First-principles data

Task: estimate the TASK result for monoclinic Pt4Si3Ge (Pm) (-3% uniaxial strain along [001]).
Answer: DOS within ~0.2 eV of EF 0.212 states/eV per atom

Q: What does DFT-r2SCAN give for orthorhombic HfZrP2S2 (Imm2) (on the lattice of HfZrAs2S2)?
A: The DOS within ~0.2 eV of EF is 0.151 states/eV per atom.

Q: What does DFT-r2SCAN give for orthorhombic Sc4Sb3S (Cmmm)?
A: The DOS within ~0.2 eV of EF is 0.311 states/eV per atom.

Q: What does DFT-PBEsol give for cubic Mn2CrSn (F-43m) (remark: doubtful)?
A: The DOS within ~0.2 eV of EF is 0.715 states/eV per atom, the mean Fermi speed is 2.049 10⁵ m/s, the arithmetic mean of the Voigt and Reuss shear moduli is 50.26 GPa, the Young's modulus E in the Hill approximation is 136.4 GPa, the elastic constant C11 is 181.2 GPa and the elastic constant C12 is 148.5 GPa.

Q: What does DFT-HSE06 give for cubic MnAl (manganese aluminum) (Pm-3m) (+2% biaxial strain in the (111) plane)?
A: The DOS within ~0.2 eV of EF is 0.317 states/eV per atom, the spin polarization around the Fermi energy is -57.78 %, the maximum site-projected spin moment is 3.939 μ_B, the strain-induced change in total energy is 9.984 meV per atom and the mean biaxial stress (tension positive) is 5.149 GPa.
In the lab, unstrained MnAl (τ, P4/mmm) shows an ordered moment of 1.94 μB (for Mn).

Q: What does DFT-r2SCAN give for AlB2-type tantalum diboride (+1.2% biaxial strain in the (10-10) plane)?
A: The DOS within ~0.2 eV of EF is 0.344 states/eV per atom, the mean Fermi speed is 8.742 10⁵ m/s, the strain-induced change in total energy is 5.256 meV per atom and the mean biaxial stress (tension positive) is 7.683 GPa.

Task: estimate the DFT (LDA) result for Hf3S2Se2Te2 (P3m1).
Answer: DOS within ~0.2 eV of EF 0.224 states/eV per atom

Q: What does PBEsol+SOC give for tetragonal YPdZnGe2 (I-4m2)?
A: The DOS within ~0.2 eV of EF is 0.209 states/eV per atom.

Task: estimate the SOGGA11 result for monoclinic FrAgF5 (C2/m) (remark: doubtful: it relaxed to a cell whose proportions differ from the given one's by over 8%).
Answer: DOS within ~0.2 eV of EF 0.124 states/eV per atom

Q: What does DFT-HSE06 give for NiSi (Pmmn) (+4.5% shear strain between [010] and [100])?
A: The DOS within ~0.2 eV of EF is 0.206 states/eV per atom, the mean Fermi speed is 7.296 10⁵ m/s, the strain-induced change in total energy is 9.390 meV per atom and the shear stress is 6.031 GPa.

Q: What does DFT-PBEsol give for orthorhombic FeZn2 (Cmcm)?
A: The DOS within ~0.2 eV of EF is 0.391 states/eV per atom, the spin polarization around the Fermi energy is -23.21 %, the arithmetic mean of the Voigt and Reuss shear moduli is 53.87 GPa, the Young's modulus E in the Hill approximation is 141.7 GPa, the maximum site-projected spin moment is 2.302 μ_B and the Poisson's ratio (Hill) is 0.315.

Q: What does vdW-DF2 give for Nb (Im-3m)?
A: The DOS within ~0.2 eV of EF is 1.717 states/eV per atom, the mean Fermi speed is 5.031 10⁵ m/s, the ħω_p (directional average) is 8.623 eV and the orientation-averaged ρλ product is 4.104 10⁻¹⁶ Ω m².
In the lab, Nb (Im-3m) shows a plasma energy of 7.21 eV (from infrared Drude fit, optical) and a product of resistivity and mean free path of 3.72 10⁻¹⁶ Ω m² (the material constant of Mayadas et al.).

Task: estimate the DFT-PBEsol result for TaNb3W2C3 (P3m1).
Answer: DOS within ~0.2 eV of EF 0.387 states/eV per atom, arithmetic mean of the Voigt and Reuss shear moduli 145.3 GPa, Young's modulus E in the Hill approximation 369.9 GPa, elastic constant C11 493.5 GPa, elastic constant C12 148.9 GPa and elastic constant C13 164.2 GPa

Q: What does DFT-PBEsol give for TiPdTe4 (P-3m1) (on the lattice of PtPdTe4) (remark: doubtful: the average over energy may be far from the value at the Fermi level itself, and can even change the other way)?
A: The DOS within ~0.2 eV of EF is 0.625 states/eV per atom.

Task: estimate the DFT-r2SCAN result for A15 Cr3Pt.
Answer: DOS within ~0.2 eV of EF 1.441 states/eV per atom

Task: estimate the revTPSS result for tetragonal V3W2 (I4/mmm).
Answer: DOS within ~0.2 eV of EF 1.050 states/eV per atom